DFT results

According to LDA, Cs2CO3 (P21/c, no. 14) has a lattice constant a of 6.002 Å, a lattice constant b of 10.159 Å, a lattice constant c of 7.615 Å and a cell angle β of 98.12 degrees. In experiments on Mn4Be3Si3O12S (P-43n), a = 8.29 Å (helvite). According to revPBE+D3, helvine (Mn4Be3Si3O12S) (remark: D3 may have made this false) has a lattice constant a of 8.241 Å. At the RPBE level, VAg2I3O11 (Pbca, no. 61) (remark: it relaxed far from the starting structure) shows a lattice constant a of 7.423 Å, a lattice constant b of 41.635 Å and a lattice constant c of 9.541 Å. Experiment gives ScF3 (Pm-3m) a = 4.013 Å (300 K, diffraction). At the LAK level, ScF3 (Pm-3m) shows a lattice constant a of 4.041 Å.